Simulation summary

Task: estimate the r²SCAN result for Ce3Be3Al2O12 (Ia-3d).
Answer: bulk modulus 196 GPa

Q: What does r²SCAN give for trigonal lithium nickel rhodium hydride Li2Ni6RhH9 (P-3m1)?
A: The bulk modulus is 140 GPa.

Task: estimate the r²SCAN result for rhombohedral indium molybdenum oxide In6MoO12 (R-3).
Answer: bulk modulus 172 GPa

Q: What does r²SCAN give for Cs8Zn3BeTi4O16 (Pm)?
A: The bulk modulus is 35 GPa.

Task: estimate the r2SCAN+rVV10 result for rhombohedral BiSb (bismuth antimonide) (R-3m).
Answer: bulk modulus 37 GPa

Task: estimate the r²SCAN result for cubic intermetallic La4MgRu (F-43m).
Answer: bulk modulus 45 GPa

Q: What does r²SCAN give for orthorhombic CrB4 (chromium tetraboride) (Immm)?
A: The bulk modulus is 287 GPa.
When CrB4 (Pnnm) is measured, the bulk modulus is 230 GPa (powder, high-pressure X-ray diffraction).

Task: estimate the r²SCAN result for HfTiAl5Si (Pmm2).
Answer: bulk modulus 120 GPa